Al₂PtIrMg₄ in P6̄m2, +1% (0001) biaxial strain | DFT (PBEsol) | mean atomic volume: 17.7 Å3/atom
Au₄Sc₃ in I4/mmm, in the unit cell of Sc₃Cu₄ | BLYP | density of states N(E) averaged over approximately E_F ± 0.2 eV: 0.965 states/eV per atom
HgAg₂SiS₃Se in Cm | BEEF-vdW | reciprocal of the direction-averaged inverse hole effective mass: 1.054 m₀
Rh₈Eu₃B₆ in Fmmm | PBE+U | unit cell dimension a: 5.588 angstrom | length of lattice vector b: 9.993 angstrom | unit-cell edge length c: 17.13 angstrom; vs expt.: a = 5.537, b = 9.847, c = 17.099 Å (diffraction, on the paper's own axes)